Computed values

[DSH] SrSi4O9 (C2): theoretical lowest direct bandgap = 8.741 eV
[TPSSh] hexagonal ordered Mg0.5Zn0.5O (P63mc, no. 186), external pressure of 6 GPa: theoretical lowest direct bandgap = 2.775 eV; vs expt.: Mg0.5Zn0.5O (alloy, P63mc): band gap 4.5 eV (film)
[hybrid DFT (HSE06)] Cu2AlBSe4 (I-4), +1.5% uniaxial strain along [001]: theoretical lowest direct bandgap = 2.621 eV, strain energy = 0.921 meV atom⁻¹, uniaxial normal stress (compression negative) = 1.029 GPa
[DD-r²SCANH] trigonal Bi2O2S (P-3m1, no. 164), +2% biaxial strain parallel to (0001): theoretical lowest direct bandgap = 2.716 eV
[SCAN] monoclinic Nb2Mg3O8 (C2/m, no. 12), under uniaxial strain of -1.5% in the [001] direction: theoretical lowest direct bandgap = 5.002 eV
[DFT-LDA] trigonal GaBNP (P3m1, no. 156), external pressure of 2 GPa: theoretical lowest direct bandgap = 0.510 eV
[DSH] orthorhombic ordered In0.25Ga0.5Al0.25As (Amm2, no. 38): theoretical lowest direct bandgap = 1.407 eV
[HSE06+D3(BJ)] triclinic ordered Si0.75Ge0.25TeI (P1, no. 1), -0.75% biaxial strain parallel to (010): theoretical lowest direct bandgap = 1.356 eV, strain energy = 0.426 meV atom⁻¹, average of the two in-plane principal stresses (tension taken as positive) = -0.282 GPa
[DFT (r2SCAN)] RbAgTl2BrCl3 (Pm), on the lattice of RbKTl2BrCl3: theoretical lowest direct bandgap = 3.107 eV
[DFT-LDA] monoclinic AuPS2 (Cm, no. 8), under uniaxial strain of +2.4% in the [001] direction (remark: doubtful: the gap is so narrow that the bands may be crossed or inverted): theoretical lowest direct bandgap = 0.583 eV
[DFT (r2SCAN)] monoclinic ordered Mg0.25Cd0.25Zn0.5Te0.25Se0.75 (Cm, no. 8), +2.25% [010]/[001] shear strain: theoretical lowest direct bandgap = 1.718 eV
[hybrid DFT (HSE06)] tetragonal AcSBr (P4/nmm, no. 129): theoretical lowest direct bandgap = 4.514 eV, directionally averaged hole effective mass (harmonic mean) = 0.854 m_0, modulus of rigidity (Hill average) = 16.96 GPa, polycrystalline Young's modulus (Hill) = 45.55 GPa, second-order elastic constant C11 = 72.39 GPa, second-order elastic constant C12 = 52.18 GPa
[HSE06+D3(BJ)] trigonal Sn3S2Se4 (P-3m1, no. 164): theoretical lowest direct bandgap = 1.639 eV
[GFN1-xTB (tight binding)] GeSiC2 (P-4m2), at 2 GPa: theoretical lowest direct bandgap = 3.158 eV
[DFT (PBEsol)] tetragonal Al2ZnTe4 (P-42m, no. 111): theoretical lowest direct bandgap = 1.389 eV
[DD-r²SCANH] Cd3In2O6 (R3m), on the lattice of Mg3In2O6: theoretical lowest direct bandgap = 2.211 eV
[hybrid DFT (HSE06)] Ba2Cd2O2SeTe (P3m1), on the lattice of Ba2Zn2O2SeTe: theoretical lowest direct bandgap = 1.907 eV
[DFT-LDA] GaAlB2N4 (Pm), +3% biaxial strain in the (010) plane, other dimensions held: theoretical lowest direct bandgap = 3.507 eV
[MS1] tetragonal ordered Ge0.2Si0.8 (I-4m2, no. 119): theoretical lowest direct bandgap = 1.069 eV
[DFT (PBEsol)] tetragonal Lu2Ba2O5 (P4/mmm, no. 123), -1.5% biaxial strain parallel to (001): theoretical lowest direct bandgap = 2.072 eV
[ωB97X] rhombohedral ZnSiN2 (R3m, no. 160), -1% biaxial strain parallel to (10-10): theoretical lowest direct bandgap = 7.317 eV
[TASK] In2Si4O11 (P-1): theoretical lowest direct bandgap = 4.088 eV
[sX-LDA] trigonal ZnHg2Be3S6 (P3m1, no. 156), -3.6% biaxial (0001) strain at constant perpendicular cell length: theoretical lowest direct bandgap = 0.615 eV, strain energy = 26.94 meV atom⁻¹, average of the two in-plane principal stresses (tension taken as positive) = -6.807 GPa
[DD-RSH-CAM] tetragonal TaTi2YO8 (I-4m2, no. 119): theoretical lowest direct bandgap = 5.492 eV